Calculated properties

Compound & Space group & Method & Result & measured \\
\hline
wurtzite GaAs & P63mc & GGA-PBEsol & lattice parameter a 3.994 Å; lattice parameter c 6.581 Å; mass per unit volume 5.284 g cm⁻³; average nearest-neighbor distance 2.450 Å & a = 3.989, c = 6.564 Å (powder); GaAs (zincblende, F-43m): density = 5.32 g/cm³ (300 K) \\
AgCuSn & I4/mmm & r²SCAN & lattice parameter a 4.183 Å; lattice parameter c 12.63 Å; mass per unit volume 8.723 g cm⁻³; average nearest-neighbor distance 2.711 Å; smallest first-neighbour distance of silver 2.693 Å; maximum first-shell bond length around silver 2.959 Å & - \\